First-principles data

PBEsol gives a Sb-on-Si substitution (Sb_{Si}) in LaAu2Si2 (I4/mmm, no. 139) (doped at 1 in 10, biaxially strained by -1% in the (001) plane) a density of states within about 0.4 eV of the Fermi level of 0.253 states/eV per atom.
PET-OMAD-S (machine-learned potential) gives the (11-20) MgHg2STe2 surface (P3m1, no. 156) (d_slab = 4.5 Å) a surface energy of 0.17 J/m².
r²SCAN gives the (100) In2BSb3 surface (Imm2, no. 44) (d_slab = 8.4 Å) a computed smallest direct gap of 0.361 eV.
r²SCAN predicts that In substituting for Cd (next to 6 S) in Cd4S3Te (R-3m) (1 in 16) has a substitution energy of 0.05 eV.
PBEsol gives the (100) surface plane of cassiterite (SnO2) (d_slab = 7.2 Å) a mean distance to the nearest neighbour of 2.031 Å, a distance between the film's outermost nuclei of 6.894 Å and a shortest distance between two atoms of 2.012 Å.
LDA predicts that a neutral Mo monovacancy (V_{Mo}) in NbMoSe4 (P-6m2, no. 187) (24 atoms per supercell, pure elements as reference) (remark: doubtful: it includes the strain energy of another functional's geometry) has a formation energy of 5.35 eV.
PBEsol predicts that ordered Mg0.5Zn0.5SiO3 (C2/c, no. 15) has a volume of 11.0 Å³ per atom.
PBE predicts that a Cd-on-Al substitution (Cd_{Al}) (next to 4 P) in ordered In0.5Al0.5P0.75As0.25 (Pmm2, no. 25) (1-in-8 replacement) (remark: doubtful) has a substitution energy of 1.58 eV.
PBE gives a (010) film of TiGe2 (about 11 Å thick) a density of states within about 0.2 eV of the Fermi level of 0.533 states/eV per atom.
PBEsol gives a neutral N monovacancy (V_{N}) in WC-type TaN (periodic cell with 36 atoms) (remark: doubtful) a density of states within about 0.4 eV of the Fermi level of 0.168 states/eV per atom.
PBEsol gives a Mg-on-Li substitution (Mg_{Li}) in LiH (I4/mmm, no. 139) (doped at 1 in 27, biaxially strained by -1% in the (001) plane) a lattice constant a of 2.787 Å, a lattice constant c of 4.128 Å, a mean distance from the doped site to its 6 nearest neighbours of 1.966 Å and a change in volume per atom of 2.542 %.
PBEsol predicts that the (11-20) surface of VTiCN (R3m) (5.9 Å film) has a work function of 3.96 eV.
PBE+D3(BJ) gives a sheet of β-GaS (P63/mmc) (2 layers) an electron affinity of 3.84 eV.
LDA gives a 2D slab of RuPd4AlI2 (I4/mmm, no. 139) (thickness of 2 layers) a work function of 4.95 eV.
PBE0@PBE gives the (110) tetragonal SiS2 surface (d_slab = 7.6 Å) a computed band gap of 4.15 eV.
r²SCAN gives TaNbSe3 (P21/m, no. 11) a density of states within about 0.2 eV of the Fermi level of 0.390 states/eV per atom.
r²SCAN gives a neutral Nb monovacancy (V_{Nb}) in NbGe3 (Pm-3n, no. 223) (periodic cell with 32 atoms) a density of states within about 0.4 eV of the Fermi level of 0.786 states/eV per atom.
HSE06@PBE gives a neutral Te-on-Se antisite (Te_{Se}) (3-fold site) in Sb2SeTe2 (P1, no. 1) (periodic cell with 30 atoms) a computed gap between filled and empty levels of 0.080 eV.
r²SCAN predicts that the (100) WGeSi surface (Cmmm, no. 65) (d_slab = 9.3 Å) (remark: doubtful: it includes the strain energy of another functional's geometry) has a surface energy of 2.07 J/m².
PBE predicts that a neutral Zr-on-Hf antisite (Zr_{Hf}) (site 1 of 3) in Hf5ZrN6 (C2/m, no. 12) (periodic cell with 36 atoms) has a density of states within about 0.4 eV of the Fermi level of 0.288 states/eV per atom.
r²SCAN gives a Mo-on-Ta substitution (Mo_{Ta}) in TiTaSi2 (P-6m2, no. 187) (1-in-9 replacement) a density of states within about 0.4 eV of the Fermi level of 0.464 states/eV per atom.
LDA gives B1 AlN a computed smallest direct gap of 6.083 eV. Experiment gives AlN (F-43m) a smallest direct gap of 5.93 eV (film, spectroscopic ellipsometry).
PBEsol predicts that the (001) CoIr2 surface (C2/c, no. 15) (d_slab = 6.5 Å) has a work function of 5.40 eV.
PBEsol gives a neutral N monovacancy (V_{N}) (site 1 of 6) in YScN2 (P3m1, no. 156) (periodic cell with 36 atoms) (remark: doubtful) a net spin moment of the cell of 0.175 μB and a largest spin moment on one atom of 0.005 μB.
HSE06@PBE gives a sheet of Ga2SeS (R3m) (2 layers) (remark: doubtful) an electron affinity of 3.42 eV.
PBE gives B20 RuGe a lattice constant a of 4.888 Å, a density of 9.878 g/cm³, a mean distance to the nearest neighbour of 2.470 Å and a shortest distance between two atoms of 2.470 Å. As measured, it has a = 4.85 Å (cubic).
LDA predicts that a neutral As monovacancy (V_{As}) in B1 AlAs (54-atom supercell, Al-rich conditions) (remark: doubtful: it includes the strain energy of another functional's geometry) has a formation energy of 0.61 eV.
HSE06 gives the (110) diamond cubic Si surface (Fd-3m, no. 227) (3.8 Å thick hydrogen-passivated film) an electron affinity of 2.67 eV.
HSE06@PBE predicts that the (11-20) CaHfO2F2 surface (R3m, no. 160) (d_slab = 5.5 Å) has an ionization potential of 8.22 eV.
MACE-MPA-0 (machine-learned potential) predicts that the (010) ordered Sb2Se0.5Te2.5 surface (Cm, no. 8) (d_slab = 6.3 Å) has a surface energy of 0.27 J/m².
r2SCAN+D3(BJ) gives a 2D slab of ordered GaSe0.25S0.75 (Cm, no. 8) (thickness of 3 layers) (remark: doubtful) an ionization potential of 5.98 eV.
PBE predicts that the (100) ordered Ga0.8Al0.2P0.4As0.6 surface (I-4m2, no. 119) (d_slab = 5.9 Å) (remark: doubtful: it includes the strain energy of another functional's geometry) has a surface energy of 0.69 J/m².